Crystal  Space group  Case  Functional  Remark  Result  experiment
BaSi0.75Ge0.25O3  P212121  random substitutional alloy  DFT-r2SCAN  -  mixing energy 2.3 meV/atom; solid-solution interaction parameter W 0.061 eV per shared site; theoretical density 4.57 g/cc; excess volume relative to Vegard's law 0.1 %  -
monoclinic zirconia  P21/c  defect pair of a zirconium vacancy defect and zirconium-site tantalum  DFT-HSE06  v_Zr can rearrange into a lower defect  association energy for Fermi energy at mid-gap (energy released on pairing) 1.04 eV; association energy for Fermi energy at the conduction band edge (energy released on pairing) 0.40 eV  -
(100) spinel tin nitride surface  -  terminated by a half-occupied layer of Sn over 2 N, from the bulk band edges  DFT-HSE06  -  ionization potential (IP) 6.11 eV  Sn3N4 (Fd-3m): ionisation energy 5.9 eV (film)
BaGeTeO6  P312  barium-site potassium  r2SCAN with HSE06 band edges  -  acceptor ionization energy (0/−) 1.23 eV; (0/−) acceptor level below the conduction band 3.79 eV  -